Crystal, Space group, Case, Functional, Result, observed
triclinic C₂MnNaO₆, "P1̄, no. 2", -, r²SCAN+U, "Λ50 (r2SCAN+U phonon BTE, 300 K) 13.1 nm; 4-phonon to total scattering rate ratio τ_4ph⁻¹/τ_tot⁻¹ for heat-carrying modes (phonon BTE, r2SCAN+U, 300 K) 13.0 %", -
CdGaSbTe, R3m, -, HSE06+D3, net magnetic moment μ 0.00 μB per atom, -
olivine GeMn₂S₄, -, -, r2SCAN, formation enthalpy -0.82 eV per atom, -
bilayer ruthenate Ca₃O₇Ru₂, -, -, r2SCAN, cell volume per atom 12.1 A^3/atom, -
tetragonal Fe₅Ir₄, "I4/mmm, no. 139", -, r2SCAN, net magnetic moment μ 0.37 μB per atom, -
Ba3NiTa2O9, P-3m1, -, "r²SCAN+U, Reuss's bound at 300 K", r2SCAN+U Reuss bulk modulus BR at 300 K 146.6 GPa, -
Hf3AlN, Cmcm, -, "Ziman's formula (on r²SCAN's electron-phonon coupling, with PBEsol's spin-orbit correction)", r2SCAN phonon-limited temperature coefficient of resistivity α at 300 K with any correction for spin-orbit coupling 0.381 % per K, -
In4PbBi3, I4/mcm, -, r²SCAN+rVV10, cell volume per atom 29.1 A^3/atom, -
rhombohedral AlGaSb₂, "R3m, no. 160", -, QSGW with the vertex, quasiparticle band gap from QSGW including vertex corrections 1.19 eV; lowest direct QP bandgap (QSGW incl. vertex correction) 1.19 eV, -
rhombohedral O₁₆Sr₂Zr₇, "R3̄, no. 148", temperature: 300, HSE06, "highest principal lattice thermal conductivity at 300 K from the Peierls–Boltzmann equation with the HSE06 hybrid functional 6.40 W m-1 K-1; isotopically pure mean κL at 300 K (HSE06, BTE) 5.77 W m-1 K-1; fraction of the scattering of heat-carrying phonons arising from four-phonon (4ph) processes in an HSE06 Boltzmann transport calculation at 300 K 3.8 %; mean free path above which phonons carry half of the heat at 300 K (Boltzmann transport, HSE06) 36.1 nm; κph(300 K) along a from HSE06 Boltzmann transport calculations 5.43 W m-1 K-1; lattice contribution to the thermal conductivity along b at 300 K (Boltzmann transport, HSE06 hybrid functional) 5.43 W m-1 K-1", -
monoclinic AgGaTe₃Zn, "Cm, no. 8", -, HSE06, "minimum vertical separation between the two lowest conduction bands near the CBM (HSE06, up to 5 eV) 1.30 eV", -
hexagonal GaHfRu, "P6̄2m, no. 189", -, r2SCAN, bulk modulus K 177 GPa, -
rhombohedral ISb₂Te, "R3̄m, no. 166", -, "r²SCAN+rVV10 with the gap of HSE06, with independent particles", optical constant k of the film at 193 nm 1.57; thin-film refractive index (n) at λ = 193 nm 0.89, -
rhombohedral O₁₂UY₆, "R3̄, no. 148", -, HSE06, "κph(300 K) along a from HSE06 Boltzmann transport calculations 4.40 W m-1 K-1; lattice contribution to the thermal conductivity along b at 300 K (Boltzmann transport, HSE06 hybrid functional) 4.40 W m-1 K-1; lattice part of the thermal conductivity parallel to c at 300 K (Boltzmann transport theory, HSE06 hybrid DFT) 5.47 W m-1 K-1; mean free path above which phonons carry half of the heat at 300 K (Boltzmann transport, HSE06) 44.9 nm; isotopically pure mean κL at 300 K (HSE06, BTE) 4.76 W m-1 K-1; fraction of the scattering of heat-carrying phonons arising from four-phonon (4ph) processes in an HSE06 Boltzmann transport calculation at 300 K 13.0 %", -
cubic perovskite O₃RbU, -, temperature: 300, HSE06, "fraction of the scattering of heat-carrying phonons arising from four-phonon (4ph) processes in an HSE06 Boltzmann transport calculation at 300 K 9.7 %; mean free path above which phonons carry half of the heat at 300 K (Boltzmann transport, HSE06) 9.0 nm", -
WAl5, P6322, -, r2SCAN, ρ 5.84 g/cm3; E_compound − E_competing phases -25 meV per atom; cohesion energy 4.50 eV per atom; electronic density of states at the Fermi level N(EF) 0.15 per eV per atom, WAl5 (P63): density = 5.742 g/cm³ (X-ray)
trigonal AgErTe₂ (011̄2), "P3m1, no. 156", -, r²SCAN+rVV10, surface energy 0.43 J/m², -
orthorhombic CeNi, "Cmcm, no. 63", -, r2SCAN, degree of cancellation of the positive thermal expansivity contribution by negative-γ phonon modes at T = 300 K (r2SCAN meta-GGA) 27 %; r2SCAN full-QHA average linear CTE at 300 K 9.7 10⁻⁶/K, -
orthorhombic As₂MoTi, "Pmc2₁, no. 26", -, r2SCAN, "electrical resistivity of a square nanowire 8 nm wide at 300 K (r2SCAN, with any SOC correction) 80.7 μΩ cm; Drude momentum relaxation time of electrons at 300 K in r2SCAN, with any spin-orbit coupling correction included 15.4 fs; phonon-limited resistivity at 77 K from the Ziman formula (r2SCAN, including any spin-orbit correction) 11.25 μΩ cm; r2SCAN plasma frequency 1.96 eV; r2SCAN phonon-limited temperature coefficient of resistivity α at 300 K with any correction for spin-orbit coupling 0.374 % per K; r2SCAN electrical resistivity anisotropy ratio (max/min, including any SOC correction) 2.39", -
thortveitite-type As₂Cd₂O₇, -, -, HSE06, calculated VBM–CBM gap 3.73 eV, -
rhombohedral BiGdO₃, "R3̄, no. 148", -, HSE06, calculated minimum direct band gap 3.89 eV, "BiGdO3 (fluorite-type cubic, Fm-3m): band gap = 2.25 eV (powder, UV-Vis diffuse reflectance)"
olivine-type CaGaO₄Y, "Pnma, no. 62", -, "r²SCAN, Reuss's bound at 300 K", r2SCAN-calculated K_Reuss at 300 K 124.2 GPa, -
cubic BiLi₂Na, "Fm3̄m, no. 225", -, r²SCAN+rVV10, modulus of rigidity 23 GPa; E-modulus 54 GPa, -
MoMn3B4, Pm, (012) surface, r2SCAN, surface energy 2.54 J/m², -